The (100) surface of Ga₂S₃ (gallium(III) sulfide) in Imm2, no. 44 (3.6 Å thick layer) was studied in DFT-HSE06, where its conduction band minimum below the vacuum level equals 3.10 eV.

The (010) surface of diaspore (HAlO2) in Pnma (5.7 Å film) was studied in DFT-PBEsol, where its conduction band minimum below the vacuum level equals 2.81 eV.

Within DFT-r2SCAN, the (100) surface of AlNbO₄ (aluminum niobate) in P2₁, no. 4 (4.9 Å thick layer) is found to have a conduction band minimum below the vacuum level of 4.35 eV.

Within r2SCAN+rVV10, a sheet of 3R-tungsten disulfide (layer number N = 1) is found to have a conduction band minimum below the vacuum level of 3.86 eV.

Within HSE06@PBE, a sheet of alpha-GeSe in Pnma (2 layers) is found to have a conduction band minimum below the vacuum level of 3.33 eV. In experiments on GeSe (Pnma), the electron affinity is 4.27 eV (ionisation energy less the band gap).

Within PW91, the (100) surface of Pb3S2Se in C2/m (6.4 Å film) is found to have a conduction band minimum below the vacuum level of 4.38 eV.

A sheet of Pt1 S1 Se3 Sn1 in Pm, no. 6 (4L) was studied in DFT-HSE06 (remark: doubtful), where its conduction band minimum below the vacuum level equals 4.48 eV.

Within PBE0@PBE, the (110) surface of zinc-blende gallium nitride (9.6 Å thick layer) is found to have a conduction band minimum below the vacuum level of 3.53 eV. As measured, GaN (P63mc) has an electron affinity of 4 eV.

Within DFT-PBEsol, the (010) surface of As2 Ga4 In1 P3 in Cm, no. 8 (5.9 Å thick layer) is found to have a conduction band minimum below the vacuum level of 4.90 eV.

Within PBE0@PBE, the (110) surface of ordered NaBr₀.₅Cl₀.₅ in P4/mmm, no. 123 (5.8 Å thick layer) is found to have a conduction band minimum below the vacuum level of 1.35 eV.

A sheet of BN (boron nitride) in P6̄m2, no. 187 (3L) was studied in rev-vdW-DF2, where its conduction band minimum below the vacuum level equals 1.56 eV. Experiment gives BN (cubic, F-43m) an electron affinity of -0.3 eV.

A sheet of 3R-molybdenum diselenide (4L) was studied in r2SCAN+D3(BJ) (remark: doubtful), where its conduction band minimum below the vacuum level equals 3.99 eV.

Within DFT-PBE, a (11-20) film of AlN (aluminum nitride) (≈8 Å thick, Al → Sc substitution at the outermost Al sites) is found to have a conduction band minimum below the vacuum level of 1.77 eV.

The (100) surface of ordered Ge₀.₅Si₀.₅O₂ in Pmn2₁, no. 31 (4.2 Å thick layer) was studied in HSE06@PBE, where its conduction band minimum below the vacuum level equals 6.50 eV.

A sheet of Mo1 S2 Se3 Te1 W2 was studied in DFT-PBE (remark: doubtful), where its conduction band minimum below the vacuum level equals 3.94 eV.

Within revPBE+D3(BJ), a sheet of Sb₂S₃ (antimony trisulfide) in C2/m, no. 12 (layer number N = 1) is found to have a conduction band minimum below the vacuum level of 4.88 eV.

The (11-20) surface of InAlSb2 in R3m (6.7 Å film) was studied in DFT-r2SCAN, where its conduction band minimum below the vacuum level equals 4.72 eV.

Within HSE06@PBE, a sheet of WSTe in R3m (2 layers) (remark: doubtful) is found to have a conduction band minimum below the vacuum level of 5.33 eV.

A sheet of Bi3 Sb1 Se6 was studied in DFT (LDA), where its conduction band minimum below the vacuum level equals 5.13 eV.

Within PBE+D4, the (100) surface of Ga2 N1 P1 in Pmn2₁, no. 31 (5.2 Å thick layer) is found to have a conduction band minimum below the vacuum level of 4.03 eV.

Within DFT-PBE, the (110) surface of schiavinatoite (BNbO₄) (6.5 Å thick layer) is found to have a conduction band minimum below the vacuum level of 4.96 eV.

The (100) surface of Sr2Ca2SiGe in Pmn21 (9.8 Å film) was studied in DFT-PBEsol, where its conduction band minimum below the vacuum level equals 2.67 eV.

Within DFT-r2SCAN, the (110) surface of Al1 Ga1 In1 P3 in C222₁, no. 20 (5.3 Å thick layer) is found to have a conduction band minimum below the vacuum level of 3.42 eV.

Within DFT-r2SCAN, a sheet of Hf4 S12 Ti1 Zr1 is found to have a conduction band minimum below the vacuum level of 5.46 eV.